Crystal & Space group & Case & experiment & Method & Remark & Result \\
\hline
magnesium aluminum telluride (MgAl$_2$Te$_4$) & I-4, No. 82 & temperature: 300 & - & PBEsol & - & lattice thermal conductivity in its best direction at 300 K by the Boltzmann equation in PBEsol 3.96 W/(m K); mean lattice thermal conductivity with one isotope of each element at 300 K by the Boltzmann equation in PBEsol 3.42 W/(m K); share of the heat-carrying phonons' scattering that is by four-phonon collisions at 300 K by the Boltzmann equation in PBEsol 10.1 %; free path beyond which half of the heat is carried at 300 K by the Boltzmann equation in PBEsol 52.5 nm; lattice thermal conductivity along a at 300 K by the Boltzmann equation in PBEsol 3.04 W/(m K); lattice thermal conductivity along b at 300 K by the Boltzmann equation in PBEsol 3.04 W/(m K) \\
ordered Mg$_{0.25}$Hg$_{0.25}$Zn$_{0.5}$O & I-42m, No. 121 & - & - & r2SCAN & - & lattice thermal conductivity along a at 300 K by the Boltzmann equation in r2SCAN 4.85 W/(m K); lattice thermal conductivity along b at 300 K by the Boltzmann equation in r2SCAN 4.85 W/(m K); lattice thermal conductivity along c at 300 K by the Boltzmann equation in r2SCAN 2.94 W/(m K); free path beyond which half of the heat is carried at 300 K by the Boltzmann equation in r2SCAN 12.4 nm; mean lattice thermal conductivity with one isotope of each element at 300 K by the Boltzmann equation in r2SCAN 4.35 W/(m K); share of the heat-carrying phonons' scattering that is by four-phonon collisions at 300 K by the Boltzmann equation in r2SCAN 25.0 % \\
ordered ZnGe$_{0.5}$Si$_{0.5}$P$_2$ & I-4, No. 82 & - & - & r²SCANh & - & static dielectric constant 11 \\
jeppeite (potassium hexatitanate) & - & - & - & the Bethe-Salpeter equation (on r²SCAN's bands, from G0W0's gap) & - & calculated photon energy of the first bright exciton (counted from G0W0's gap) 4.03 eV \\
ScAsS3 & P21/m & (001) surface & - & r²SCAN+D4 & - & surface energy 0.1 J/m² \\
Zr$_3$Ag$_4$Zn$_2$ intermetallic & Cccm, No. 66 & - & - & r²SCAN+rVV10, harmonic & - & lowest phonon among the waves that double the cell (negative if imaginary) by r2SCAN 46 cm⁻¹; highest phonon at Γ without the LO shift by r2SCAN 237 cm⁻¹; lowest optical phonon at Γ (negative if imaginary) by r2SCAN 70 cm⁻¹; mean phonon frequency by r2SCAN 139 cm⁻¹; zero-point energy by r2SCAN 25.9 meV per atom; ratio of the lowest phonon gap's upper edge to its lower (1 if there is no gap) by r2SCAN 1 \\
SrMnO2Br & Cmcm & - & - & r²SCAN+U & - & net magnetic moment 0.0 μB per atom \\
Cu$_2$GeTeS$_2$ & Imm2, No. 44 & - & - & Meep, on r²SCAN with the gap of HSE06 & - & wire-grid extinction ratio at 365 nm 16.6 dB; wire-grid transmittance at 365 nm 73 % \\
δ-molybdenum mononitride & P6$_3$mc, No. 186 & - & volume = 10.01 Å³/atom (diffraction) & r2SCAN & - & volume 10 Å³ per atom \\
strontium lead oxide (Sr$_9$Pb$_3$O$_2$) & P-3m1, No. 164 & - & - & r2SCAN & - & shear modulus 31 GPa; Young's modulus 73 GPa \\
lithium terbium oxide (LiTbO$_2$) & Pnma, No. 62 & - & - & a photodiode's simulation (drift-diffusion, with HSE06's gap and AMSET on r²SCAN's bands) & for evenly absorbed light, since the calculation absorbs none & saturation current density 5436.8 A/cm² \\
In$_2$TeSe$_4$ & C2/m, No. 12 & - & - & r²SCAN+rVV10 & - & net magnetic moment 0.0 μB per atom \\